DFT results

HSE12 predicts that BaMn2Al2 (I4/mmm) has a cell volume per atom of 25.6 Å³/atom.
r2SCAN+rVV10 gives C<sub>5</sub>H<sub>5</sub>Br<sub>2</sub>N (Pca2<sub>1</sub>) (at a pressure of 6 GPa) a cell volume per atom of 10.4 Å³/atom. Experiment gives C5H5Br2N (Pca21) at ambient pressure a volume of 13.58 Å³/atom (297 K, diffraction).
SevenNet-0 (machine-learned potential) gives Cu<sub>2</sub>AgNi (P2/m) a cell volume per atom of 13.2 Å³/atom.
PBEsol predicts that Ni<sub>3</sub>Ir<sub>7</sub> (C2/m) (ε<sub>biax</sub> = +2.25% in the (001) plane) has a cell volume per atom of 13.5 Å³/atom.
HSE06 predicts that GaAg<sub>2</sub>Ca<sub>3</sub> (P4/mmm) has a cell volume per atom of 25.9 Å³/atom.
PBEsol gives CuBa<sub>2</sub>H<sub>6</sub> (I4/mmm) a cell volume per atom of 12.9 Å³/atom.
PET-OMat-S (machine-learned potential) gives GaAu<sub>2</sub>Mg (P6<sub>3</sub>/mmc) a cell volume per atom of 18.7 Å³/atom. In experiments on it, the volume is 17.91 Å³/atom (297 K, diffraction).
PBEsol predicts that Ti<sub>3</sub>Zr<sub>2</sub>Ge<sub>4</sub> (P2<sub>1</sub>/c) (at a pressure of 2 GPa) has a cell volume per atom of 16.4 Å³/atom.
PET-OMat-S (machine-learned potential) predicts that VZn<sub>2</sub>Se<sub>4</sub> (I-4) has a cell volume per atom of 24.9 Å³/atom.
WC gives CaAuSb (P63mc) (remark: doubtful: it relaxed to a cell whose proportions differ from the given one's by over 8%) a cell volume per atom of 23.8 Å³/atom. As measured, CaAuSb (P63/mmc) has a volume of 23.85 Å³/atom (diffraction).
PBEsol predicts that OsMnBaO<sub>6</sub> (P312) (parallel spin configuration) has a cell volume per atom of 14.1 Å³/atom.
r²SCAN gives Co2N (Pbcn) a cell volume per atom of 8.9 Å³/atom. In experiments on Co2N (Pnnm), the volume is 9.52 Å³/atom (diffraction).
MACE-MPA-0 (machine-learned potential) predicts that ZnMg<sub>3</sub>S<sub>2</sub>Se<sub>2</sub> (P3m1) has a cell volume per atom of 24.4 Å³/atom.
MACE-MPA-0 (machine-learned potential) gives TaPb<sub>2</sub>ScO<sub>6</sub> (P4/mmm) a cell volume per atom of 13.8 Å³/atom.
PBEsol gives Zr2VAl3 (R-3m) (spins ferromagnetic) a cell volume per atom of 17.3 Å³/atom.
r²SCAN predicts that Ni<sub>2</sub>RuTi<sub>2</sub>Si<sub>5</sub> (I4mm) (I4mm chemical order, 69% hetero-pairs) has a cell volume per atom of 12.7 Å³/atom.
r²SCAN gives PbBaSe<sub>3</sub> (I4/mcm) a cell volume per atom of 33.4 Å³/atom.
SG4 predicts that anatase-type SnO<sub>2</sub> has a cell volume per atom of 13.8 Å³/atom. Measurements on SnO2 (P42/mnm) find a volume of 11.97 Å³/atom (diffraction).
PET-OMAD-S (machine-learned potential) gives PbMg<sub>2</sub>Cl<sub>6</sub> (P-31m) (ε<sub>biax</sub> = -1.5% in the (0001) plane) a cell volume per atom of 24.4 Å³/atom.
SevenNet-0 (machine-learned potential) predicts that HgCd<sub>3</sub>S<sub>4</sub> (R3m) (ε<sub>biax</sub> = +3% in the (11-20) plane) has a cell volume per atom of 27.2 Å³/atom.
EAM (force field) gives Co<sub>6</sub>Mo<sub>7</sub> (R-3m) (uniaxially strained by +4.5% along [1-100]) a cell volume per atom of 14.3 Å³/atom.
PBEsol predicts that HfGeO<sub>4</sub> (P-4m2) has a cell volume per atom of 10.4 Å³/atom. As measured, HfGeO4 (I41/a) has a volume of 10.34 Å³/atom (diffraction).
MACE-MPA-0 (machine-learned potential) gives TiAlN2 (Cm) a cell volume per atom of 10.6 Å³/atom.
PET-OMat-S (machine-learned potential) predicts that FeMo<sub>4</sub>Ti<sub>5</sub> (P4/mmm) has a cell volume per atom of 15.3 Å³/atom.